First-principles data

cubic perovskite KCoF₃ by vdW-DF-cx (remark: in its own antiferromagnetic order) → net magnetization 0.00 μ_B/atom
Na2 O2 (space group P6̄2m, No. 189) by AM05 → volume 12.6 Å3/atom; vs measured: volume 12.40 Å³/atom (diffraction)
tetragonal CeC₂ by PBE0 → m_spin(Ce) 0.94 Bohr magnetons; vs measured: ordered moment 1.74 μB (tetragonal, for Ce, 4.2 K)
BaIn2O4 (space group P21/c) by rVV10 → lattice constant a 10.551 angstrom, length of lattice vector b 5.936 angstrom, c 14.667 angstrom, lattice angle β 109.76 degrees